Simulation summary

We ran RPA on C15 LuFe2 (on the r2SCAN structure) and found that its cohesive energy (Ec) is 4.25 eV atom⁻¹.
We ran vdW-DF2 on rock-salt BaS in Fm-3m and found that its E_f is -2.4 eV atom⁻¹. In experiments on it, the formation enthalpy is -460 kJ/mol (298 K).
When AlB2-type vanadium diboride in P6/mmm is calculated with AM05, the net magnetization is 0.0 μB per atom.
When L12 Pd3Pb is calculated with r2SCAN, the cohesive energy (Ec) is 4.08 eV atom⁻¹.
We ran rVV10, Reuss's bound, as under hydrostatic pressure on Ca(OH)2 in P-3m1 and found that its bulk modulus K is 38 GPa. Experimentally, it has a bulk modulus of 31.6 GPa (single crystal, Brillouin scattering).
When rock-salt silver chloride is calculated with PBE, the static relative permittivity is 16. In the lab, it shows a static permittivity of 12.3 (at 2 MHz).
When CrBr3 in R-3 is calculated with r2SCAN+D3 (remark: D3 may have made this false), the volume per atom is 27 Å3/atom. In the lab, CrBr3 (R-3) shows a volume of 25.74 Å³/atom (diffraction).
We ran rev-vdW-DF2 on Cs2TeI6 (cesium tellurium iodide) in Fm-3m and found that its lattice parameter along the a axis is 11.683 Å. Experimentally, Cs2TeI6 (Fm-3m) has a = 11.7 Å.
We ran revPBE+D3 on V2AlC MAX phase in P63/mmc and found that its bulk modulus K is 197 GPa. Experimentally, it has a bulk modulus of 201 GPa (powder, synchrotron X-ray diffraction in diamond-anvil cell).
When Cr2O3 in R-3c is calculated with vdW-DF2, the calculated minimum direct band gap is 1.74 eV. When Cr2O3 (corundum, R-3c) is measured, the smallest direct gap is 3.2 eV (film, 300 K, UV-Vis-IR absorption).
When CsCl-type LaAg is calculated with vdW-DF2, the volume per atom is 31 Å3/atom. In the lab, LaAg (Pm-3m) shows a volume of 26.58 Å³/atom (diffraction).
When NaI in Fm-3m is calculated with r2SCAN+D4, the E_f is -1.5 eV atom⁻¹. Experiment gives it a formation enthalpy of -69.08 kcal/mol.
We ran PBEsol, Reuss's bound at 300 K, on the crystal relaxed again in that on rock-salt titanium carbide in Fm-3m and found that its bulk modulus K is 259 GPa. In experiments on it, the bulk modulus is 242.2 GPa (NaCl structure, from elastic constants).
We ran HSE06 on chalcopyrite CuGaTe2 in I-42d and found that its E_f is -0.4 eV atom⁻¹. In the lab, it shows a formation enthalpy of -168.2 kJ/mol.
When Cd4As2I3 in Pa-3 is calculated with r2SCAN+D3, the E_f is -0.5 eV atom⁻¹.
When tetragonal potassium superoxide is calculated with PBE, the E_f is -0.9 eV atom⁻¹. As measured, it has a formation enthalpy of -68 kcal/mol (298 K).
We ran mBJ on wolframite-type magnesium tungstate (on the r2SCAN structure) and found that its calculated band gap is 4.5 eV. As measured, MgWO4 (P2/c) has a band gap of 4.06 eV (wolframite, direct, optical absorption).
When ZnTe (zinc telluride) in F-43m (on the r2SCAN+rVV10 structure) is calculated with r2SCAN+rVV10 with independent particles and HSE06's gap, at 589 nm, the n is 3.00 and the birefringence magnitude is 0.000. Experimentally, it has a refractive index of 2.99 (cubic, at 633 nm).
We ran PBE on In(OH)3 (indium hydroxide) in R-3 and found that its E_f is -1.2 eV atom⁻¹. In experiments on In(OH)3 (Im-3), the formation enthalpy is -895 kJ/mol (298 K).
We ran HSE06 on calcite-type zinc carbonate and found that its stiffness matrix element C33 is 157 GPa, its stiffness matrix element C44 is 41.4 GPa and its stiffness matrix element C66 is 69.7 GPa.
When YIG (YIG) is calculated with r2SCAN+U, the sound velocity, longitudinal is 7.20 km s⁻¹, the vT is 3.85 km s⁻¹ and the Debye temperature TD is 561 K. Experiment gives it a longitudinal speed of sound of 7.2 km/s (garnet), a transverse speed of sound of 3.886 km/s (garnet, cubic, 293 K, Hill average of single-crystal constants, ultrasonic pulse) and a Debye temperature of 385 K (garnet, powder, Fe at octahedral 16a site, from recoil-free fraction, Mössbauer absorption area).
When 1T-zirconium disulfide in P-3m1 (on the r2SCAN+rVV10 structure) is calculated with G₀W₀@r2SCAN, the calculated band gap is 2.0 eV. Measurements on it find a band gap of 1.68 eV (n-type).
We ran PBE0 on alpha-thorium dicarbide and found that its E_f is -0.3 eV atom⁻¹. When ThC2 (C2/c) is measured, the formation enthalpy is -117.2 kJ/mol (monoclinic, 298 K).
When half-Heusler ZrCoSb is calculated with PBE, the lattice parameter along the a axis is 6.097 Å. In experiments on it, a = 6.074 Å (300 K, powder XRD).
When barium vanadium oxide (BaV6O11) in P6_3/mmc is calculated with LAK, the net magnetization is 0.6 μB per atom.
We ran PBE0 on CaWO4 in I41/a and found that its lattice parameter along the a axis is 5.259 Å and its lattice parameter c is 11.399 Å. Measurements on it find a = 5.242, c = 11.372 Å (scheelite, 298 K, X-ray diffraction).
We ran r2SCANh on perovskite gadolinium scandate and found that its E_f is -3.8 eV atom⁻¹.
When Na3MoO4Cl in P4/nmm (on the r2SCAN structure) is calculated with G₀W₀@r2SCAN, the calculated band gap is 7.6 eV.
We ran rVV10 on stannite CZTSe and found that its E_f is -0.4 eV atom⁻¹. Measurements on Cu2ZnSnSe4 (I-4) find a formation enthalpy of -391.91 kJ/mol (298 K, calorimetry from elements).
When γ'-molybdenum monocarbide is calculated with MS2, the E_f is 0.1 eV atom⁻¹. As measured, MoC (phase not stated) has a formation enthalpy of -2 kcal/mol (298 K).
When cubic boron arsenide in F-43m is calculated with r2SCAN+D3, the E_f is -0.1 eV atom⁻¹.
We ran LAK on C15 ZrCr2 in Fd-3m and found that its E_f is 0.1 eV atom⁻¹.